DFT results

WC gives CdHg2S2Se (R3m) (-2.25% biaxial strain in the (0001) plane) an atomic volume of 26.0 Å^3/atom. r2SCAN+D3(BJ) predicts that C10H4Bi2S2 (P21/c) (+2% biaxial strain in the (001) plane) has a length of lattice vector a of 3.600 angstrom, a lattice constant b of 9.145 angstrom, a unit-cell parameter c of 16.17 angstrom, a mass density of 3.834 g/cm3, an average nearest-neighbor distance ⟨d_NN⟩ of 1.384 angstrom and a d_min(S–first shell) of 1.708 angstrom. HSE predicts that AlY3Mg2 (P-3m1, #164) (at the lattice parameters of Mg2Y3In) has an electronic density of states near the Fermi level (within about 0.2 eV) of 0.673 states/eV per atom. PET-OMat-S+D3(BJ) (machine-learned potential) predicts that ZrSiS (P4/nmm, #129) (biaxially strained by -1% in the (110) plane) has an atomic volume of 16.3 Å^3/atom. As measured, unstrained ZrSiS (P4/nmm) has a volume of 16.95 Å³/atom (diffraction).